Simulation summary

delafossite LaCuO2 (R-3m) by HSEsol -> volume 18 Å³ per atom [experiment: volume 18.10 Å³/atom (diffraction)]
Mn3FeGe2 (Ibam) by r²SCAN -> volume 15 Å³ per atom